DFT results

According to DFT-PBE, Mg2SeTe in P-6m2, hexagonal (remark: doubtful) has an orientationally averaged electronic relative permittivity εr,∞ of 7.868 and a n∞ (orientational average) of 2.805.

As measured, bulk LiCl (rock-salt, Fm-3m) has a band gap of 9.5 eV (approximate). At the revTPSS level, the (001) surface plane of rock-salt lithium chloride in Fm-3m, cubic (t_film = 5.1 Å) shows a computed energy band gap of 6.16 eV.

In the lab, bulk InSe (P63/mmc) shows a band gap of 1.28 eV. At the HSE06@PBE level, a two-dimensional (2D) nanosheet of β-indium(II) selenide in P6_3/mmc, hexagonal (2 layers thick) shows a computed lowest direct band-gap energy E_dir of 1.717 eV.

At the DFT-PBEsol level, the (010) surface of Ni2GeSi in P21/m (10.1 Å film) shows a density of states within about 0.2 eV of the Fermi energy of 0.390 states/eV per atom.

According to DFT-PBEsol, the (11-20) surface plane of Ge3Si in R3m, rhombohedral (9.9 Å film with H-terminated surfaces) has a γ (relative to bulk and molecular H2) of 0.322 J/m2.

According to DFT-PBE, Y4TiNi3O12 in P-1, triclinic has a mass density of 5.779 g cm⁻³, an avg. NN distance rNN of 2.024 Å, a cell parameter a of 5.247 Å, a unit cell dimension b of 5.620 Å, a lattice constant c of 7.518 Å and an avg. distance from Ti to its 6 NNs of 1.965 Å.

According to HSE06@PBE, the (010) surface plane of Zn3SSeTe in Cm, monoclinic (t_film = 6.1 Å) has an E_vac − E_CBM of 3.36 eV.

According to PET-MAD-S 1.6 (machine-learned potential), a neutral vacant tellurium site in Zn2SeTe in R3m, rhombohedral (biaxial ε∥ = +0.5% in (0001) ({111} in cubic indices), 28 atoms/cell, μi from the pure elements) has a formation enthalpy of 3.00 eV.

According to DFT-PBE, substitutional boron on the silicon site in Mg2SnSiO6 in R3, rhombohedral (1-in-4 replacement) has a computed maximum bandgap in the neighbourhood of the Fermi energy of 2.923 eV and a computed ε(lowest unoccupied) − ε(highest occupied) of 0.000 eV.

At the DFT-PBE level, a neutral vacant silicon site in FeB-type titanium monosilicide in Pnma, orthorhombic (supercell size: 32 atoms, chemical potential limit: Si-rich) shows a formation enthalpy of 2.75 eV.

According to HSE06@PBE, a two-dimensional (2D) nanosheet of 3R-tungsten disulphide (1L) has an E_vac − E_CBM of 3.54 eV.

At the SevenNet-l3i5 (machine-learned potential) level, K2NaSbS4 in I-42m shows a bulk modulus B0 of 16 GPa.

According to DFT-PBE, the (11-20) surface plane of ZrMoN2 in P-6m2, hexagonal (t_film = 7.5 Å) has a density of states within about 0.2 eV of the Fermi energy of 0.734 states/eV per atom.

At the DFT-r2SCAN level, the (100) surface plane of GaAl2Sb2As in Imm2, orthorhombic (t_film = 10.7 Å) shows an avg. NN distance rNN of 2.516 Å, a slab thickness between the outermost nuclei of 9.125 Å and a minimum interatomic distance of 2.414 Å.

At the BLYP level, the (100) surface plane of SrAuSi3 in I4mm, tetragonal (t_film = 8.8 Å) shows a workfunction of 3.37 eV.

At the DFT (LDA) level, a neutral vacant ruthenium site in pyrite-type ruthenium disulphide in Pa-3, cubic (supercell size: 24 atoms, chemical potential limit: Ru-rich) (remark: doubtful: it includes the strain energy of another functional's geometry) shows a formation enthalpy of 3.90 eV.

At the revPBE level, a neutral Mg vacancy (6-fold site) in Mg2Pd3O8 in P63mc (26-atom cell, from the pure elements) (remark: doubtful: it includes the strain energy of another functional's geometry) shows a formation enthalpy of 7.01 eV.

According to DFT-PBE, I substituting for Se in PdSe2 in Pa-3 (1 in 16) has a substitutional energy of 0.74 eV.

At the DFT-PBEsol level, substitutional selenium on the sulfur site in KPt2S3 in R-3m, rhombohedral (1-in-12 replacement) shows a substitutional energy of 0.22 eV.

According to DFT-PBE, zirconium sulfocarbide MAX phase has a density of states within about 0.4 eV of the Fermi energy of 0.215 states/eV per atom.

According to WC, the (100) surface plane of Li3PS2Se2 in P-42_1m, tetragonal (t_film = 15.4 Å) (remark: doubtful: it includes the strain energy of another functional's geometry) has an E_surf of 0.24 J/m2.

According to DFT-r2SCAN, the (11-20) surface plane of Ta2Nb2C3 in R3m, rhombohedral (t_film = 7.8 Å) has a workfunction of 3.82 eV.

At the DFT-PBE level, the (0001) surface of Ni2In3 in P-3m1 (21.1 Å film) shows a density of states within about 0.2 eV of the Fermi energy of 0.321 states/eV per atom.

According to DFT-PBE, the (11-20) surface plane of Pb2SSe in R-3m, rhombohedral (t_film = 4.3 Å) has an E_surf of 0.17 J/m2.